Calculated properties

According to HISS, Y5NiSe4 (I4/m) (+1.6% biaxial strain in the (001) plane) has a density of states within about 0.2 eV of the Fermi energy of 0.580 states/eV per atom, an E$_{strained}$ − E$_{unstrained}$ of 6.010 meV atom⁻¹ and an average in-plane normal stress (+ tensile, − compressive) of 2.356 GPa.

According to SevenNet-0 (machine-learned potential), Hf$_{4}$FeAl$_{2}$O (P$\bar{3}$m1) has a G$_{H}$ of 27.59 GPa, a modulus of elasticity (Hill average) of 77.33 GPa, an elastic stiffness constant C$_{11}$ of 169.6 GPa, an elastic stiffness constant C$_{12}$ of 135.0 GPa, an elastic stiffness constant C$_{13}$ of 97.20 GPa and an elastic stiffness constant C$_{33}$ of 181.0 GPa.

At the SevenNet-0 (machine-learned potential) level, CsIF$_{6}$ (R$\bar{3}$m) shows an elastic stiffness constant C$_{11}$ of 6.23 GPa, an elastic stiffness constant C$_{12}$ of 3.73 GPa, an elastic stiffness constant C$_{13}$ of 1.48 GPa, an elastic stiffness constant C$_{33}$ of 9.32 GPa and an elastic stiffness constant C$_{44}$ of -0.34 GPa.

At the r2SCAN level, SnGeSi4N8 (Pm) (-0.5% uniaxial strain along [100]) shows an electron effective mass m* of 0.44 m_0.

At the r2SCAN level, tetragonal W$_{5}$Si$_{3}$ (under an applied pressure of 3 GPa) shows a lattice parameter along the a axis of 9.593 Å, a c-axis lattice parameter of 4.915 Å, a density ρ of 14.73 g/cm^3, a mean NN distance of 2.502 Å, a min. W–1NN distance of 2.458 Å and a first-shell W bond distance (max.) of 3.202 Å. In the lab, W5Si3 (I4/mcm) at ambient pressure shows a density of 14.5 g/cm³. In the lab, W5Si3 (tetragonal, I4/mcm) at ambient pressure shows a = 9.56 Å.

At the r2SCAN level, Fe$_{5}$B$_{2}$ (Cmmm) shows a density of states within about 0.2 eV of the Fermi energy of 0.359 states/eV per atom, a spin polarization near the Fermi level of -0.38 %, a maximum site-projected spin moment of 2.864 Bohr magnetons and a m$_{L}$ (most magnetic element) of 0.035 Bohr magnetons.

At the r2SCAN level, TiPdNi4 (F-43m) shows a lattice parameter along the a axis of 6.595 Å, a density ρ of 9.008 g/cm^3, a mean NN distance of 2.463 Å, a min. Ti–1NN distance of 2.735 Å and a first-shell Ti bond distance (max.) of 2.856 Å.

At the revTPSS level, BiSbTe3 (Cc) shows an E$_{f}$ of -0.10 eV/atom.

At the PBEsol0 level, In$_{3}$Al$_{2}$P$_{3}$As$_{2}$ (R3m) shows a computed bandgap of 2.06 eV.

According to rev-vdW-DF2, PtTeSe (P$\bar{3}$m1) has a mean atomic volume of 22.8 A^3/atom.

At the PBEsol level, ZrTi3Bi2P2 (P3m1) shows an E$_{f}$ of -0.89 eV/atom.

At the r2SCAN level, Zr$_{2}$PtNiSi$_{2}$ (R3m) shows a mean atomic volume of 17.6 A^3/atom.

According to EAM (force field), Ag$_{4}$Cu$_{3}$Al (I4/mmm) has a mean atomic volume of 15.4 A^3/atom.

At the PBEsol level, Gd$_{2}$NBi (P4/nmm) shows a mean atomic volume of 23.3 A^3/atom.

According to LDA, Cd3MgS3Se (Amm2) has an electron effective mass m* of 0.13 m_0.

According to r2SCAN, NiAuSn$_{8}$ (C222) has an E$_{f}$ of 0.01 eV/atom.

According to PBEsol, In3Al3PSb5 (Pmm2) (on the lattice of In3Ga3PSb5) (remark: doubtful) has an index of refraction at 193 nm of 0.440.

According to rSCAN, Ba$_{2}$Au$_{5}$Sb$_{2}$As (P$\bar{4}$m2) (remark: doubtful: it includes the strain energy of another functional's geometry) has an E$_{f}$ of -0.54 eV/atom.

At the PBEsol+DMFT level, Nb2NiBi (P21/m) (-0.5% biaxial strain in the (010) plane) shows a computed bandgap of 0.00 eV.

At the PBEsol level, Pt$_{4}$MgGa$_{5}$ (Cm) (uniaxial strain ∥ [001]: +1%) shows a density of states within about 0.2 eV of the Fermi energy of 0.262 states/eV per atom, an E$_{strained}$ − E$_{unstrained}$ of 0.622 meV atom⁻¹ and a uniaxial stress (tension positive) of 1.214 GPa.

According to PET-MAD-S 1.6 (machine-learned potential), monoclinic La5LuSb6 (C2/m) has a G$_{H}$ of 27.98 GPa, a modulus of elasticity (Hill average) of 70.63 GPa, a VRH Poisson's ratio of 0.262, a longitudinal sound speed in the polycrystalline material of 3.636 km/s, a polycrystalline transverse sound velocity of 2.065 km/s and a Debye characteristic temperature from elastic data of 211.5 K.

According to PBEsol, wurtzite ZnTe (under biaxial strain of -0.8% in the (10$\bar{1}$0) plane) has a directionally averaged hole effective mass (harmonic mean) of 0.238 m_0, an E$_{strained}$ − E$_{unstrained}$ of 1.177 meV atom⁻¹ and an average in-plane normal stress (+ tensile, − compressive) of -0.779 GPa. When unstrained ZnTe (zincblende, F-43m) is measured, the hole mass is 0.65 m_e (300 K).

According to PET-OMat-S (machine-learned potential), MgLa$_{2}$SiO$_{6}$ (R$\bar{3}$) has a mean atomic volume of 11.3 A^3/atom.

At the r2SCAN level, Pb$_{5}$S$_{2}$SeTe$_{2}$ (R$\bar{3}$m) shows a computed bandgap of 0.81 eV.

At the PBEsol level, L10 NiFe shows a mean atomic volume of 10.8 A^3/atom. As measured, NiFe (P4/mmm) has a volume of 11.49 Å³/atom (diffraction).

According to MACE-MPA-0 (machine-learned potential), Mg3Y3PtCuAl (P-6) (remark: without LO-TO splitting) has a maximum zone-center phonon frequency (no LO-TO splitting) of 247 cm^-1.

At the HISS level, CoB (I4$_{1}$/amd) shows a density of states within about 0.2 eV of the Fermi energy of 0.205 states/eV per atom.

At the rVV10 level, Nb2Re2S7Te (Pm) (+1% uniaxial strain along [010]) shows a mean atomic volume of 20.0 A^3/atom.

According to HSE03, Pd8Mn (I4/mmm) has a magnetic moment of 0.80 μB/atom.

At the HSE06 level, CdTa$_{2}$O$_{6}$ (C2/m) shows an E$_{f}$ of -2.59 eV/atom.

At the PBEsol level, MoPdSi (Pnma) shows a density ρ of 9.076 g/cm^3, a mean NN distance of 2.416 Å, a lattice parameter along the a axis of 5.997 Å, a length of lattice vector b of 3.863 Å, a c-axis lattice parameter of 7.280 Å and an average nearest-neighbor distance at the 15-coordinate Mo site of 2.892 Å.

At the HSE06 level, In$_{2}$GaP$_{2}$As (Cm) shows a computed bandgap of 1.20 eV.